| Compound | Space group | experiment | Functional | Remark | Result |
|---|---|---|---|---|---|
| Mo8PtTi | P4mm | - | DFT (PBE) | - | volume 16 Å³/atom |
| Sm3Tl5 | Cmcm | - | DFT (PBEsol) | 4f moments left out | net moment 0.0 μB/atom |
| Ir3Ta | Pm-3n | Ir3Ta (Pm-3m): volume = 14.67 Å³/atom (diffraction) | DFT (PBE) | - | volume 16 Å³/atom |
| Fe2OF4 | P2/m | - | r2SCAN+U | - | calculated band gap 3.0 eV |
| LiBaSb | Pnma | - | DFT (PBE) | - | calculated band gap 0.6 eV |
| B2K2O13S3 | R32 | - | DFT (r2SCAN) | - | density 2.32 g/cm³; energy above competing phases 55 meV/atom; cohesive energy 4.84 eV/atom |
| Cl2Pd | C2/c | Cl2Pd (Pnnm): volume = 23.33 Å³/atom (diffraction) | optB86b-vdW | - | volume 23 Å³/atom |
| chalcopyrite MgN2Si | - | MgN2Si (wurtzite-type superstructure, orthorhombic, Pna21): band gap = 5.6 eV (powder, X-ray absorption and emission spectroscopy) | an optimally tuned hybrid | - | calculated band gap 5.5 eV |
| Cu2Ge2Ho | I4/mmm | - | DFT (r2SCAN) | - | energy of formation -0.5 eV/atom |
| tetragonal CoO6Sr2W | - | - | DFT (r2SCAN) | - | energy of formation -2.6 eV/atom |
| BrCl2EuLi | Pnma | - | DFT (r2SCAN) | the magnetic order is undecided | net moment 1.4 μB/atom |
| SrMg5Bi4 | P-3m1 | - | r2SCAN+rVV10 | - | volume 30 Å³/atom |
| PReTcV | I-4 | - | DFT (r2SCAN) | - | density 11.44 g/cm³; energy above competing phases 40 meV/atom; cohesive energy 5.96 eV/atom; states at Fermi level 0.61 per eV per atom |
| AcFeSb6Th2 | C2 | - | the learned potential PET-OMATPES, at its own relaxed structure and not DFT's | - | volume in a learned potential, at its own relaxed structure 29.18 Å³ per atom; formation energy in a learned potential, at its own relaxed structures -0.783 eV per atom; energy above rivals in a learned potential, at its own relaxed structures 79 meV per atom |
| CuLi3O3 | P42/mnm | - | hybrid DFT (HSE06) | - | calculated least direct gap 3.08 eV |
| O6Pa2Sr | P4/mmm | - | DFT (r2SCAN) | - | calculated least direct gap 3.50 eV |
| FeGeMn8 | I41/amd | - | DFT (r2SCAN) | - | density 6.76 g/cm³; cohesive energy 3.48 eV/atom; states at Fermi level 0.51 per eV per atom |
| BeFeH6Mg | I-4 | - | DFT (r2SCAN) | - | energy of formation -0.1 eV/atom |
| La2BiH3 | C2/m | - | HSE06 with spin-orbit coupling | - | excess of the least direct gap over the band gap by HSE06 with spin-orbit coupling 0.16 eV; narrowing of HSE06's band gap by spin-orbit coupling 0.27 eV |
| Ba3Bi4Te6F6 | R-3m | - | r2SCAN+rVV10 | - | volume 28 Å³/atom |
| MoO2F2 | Fmm2 | - | DFT (r2SCAN) | - | net moment 0.0 μB/atom |
| BaCdOSe | P63mc | - | r2SCAN+rVV10 | - | net moment 0.0 μB/atom |
| BBaF3O | P21/c | volume = 12.93 Å³/atom (296 K, diffraction) | DFT (r2SCAN) | - | volume 13 Å³/atom |
| Cl6CoNb | R3 | - | r2SCAN+U | - | density 2.97 g/cm³; energy above competing phases 42 meV/atom |